We ran DFT (PBEsol) on rhombohedral Y₃AlO₆ (#146) (under 12 GPa pressure) and found that its calculated minimum direct band gap is 4.608 eV.

When monoclinic C₈H₂Cl₄O₄ (#12) (under 1.5 GPa pressure) is calculated with HSE06+D3, the calculated minimum direct band gap is 4.566 eV.

We ran DSH on Cs₂AgBiCl₆ double perovskite and found that its calculated minimum direct band gap is 5.030 eV.

We ran DD-RSH-CAM on tetragonal CSe₂ (#136) and found that its calculated minimum direct band gap is 4.234 eV.

Experiment gives BiFeO3 (R3c) an ordered moment of 3.7 μB (perovskite, for Fe, neutron diffraction). We ran HSE06 hybrid DFT on rhombohedral BiFeO₃ and found that its calculated minimum direct band gap is 3.566 eV and its highest spin moment of any atom is 4.065 Bohr magnetons.

When C8H6S2 (P21/c) (+0.75% uniaxial strain along [001]) is calculated with SCAN, the calculated minimum direct band gap is 2.913 eV.

Measurements on unstrained MgTe (β, wurtzite, P63mc) find a band gap of 3.49 eV (direct). When wurtzite MgTe (shear strain of +5.4% between the [11̄00] and [112̄0] directions) is calculated with DFT-LDA, the calculated minimum direct band gap is 2.015 eV.

We ran revM11 on triclinic Zn₅CdS₂Se₄ (#1) and found that its calculated minimum direct band gap is 7.077 eV.

When triclinic C₁₆H₂Br₂F₁₀N₄ (#2) (under 4 GPa pressure) is calculated with evGW0@r2SCAN, the calculated minimum direct band gap is 4.185 eV.

When trigonal LaLiCdAs₂ (#156) ((0001) biaxial strain, ε∥ = +1.5%, ε⊥ = 0) is calculated with DSH, the calculated minimum direct band gap is 1.509 eV.

When orthorhombic Ge₃Si (#44) is calculated with r2SCAN meta-GGA, the calculated minimum direct band gap is 0.418 eV.

We ran WC on PbZn5S4Te2 (R3) and found that its calculated minimum direct band gap is 1.896 eV.

When AlN (F-43m) is measured, the smallest direct gap is 5.93 eV (film, spectroscopic ellipsometry). When cubic AlN (#225) (uniaxially strained by +1.5% along [001]) is calculated with DFT (PBEsol), the calculated minimum direct band gap is 5.470 eV.

When LaYScAlO6 (R3) is calculated with GW (G0W0 from PBE), the calculated minimum direct band gap is 6.365 eV.

We ran rVV10 on monoclinic C₄H₉PO₄S (#7) (remark: doubtful: the cell isn't fully relaxed) and found that its calculated minimum direct band gap is 3.786 eV.

When monoclinic C₇H₇NO₂S₄ (#14) is calculated with revM06, the calculated minimum direct band gap is 3.917 eV.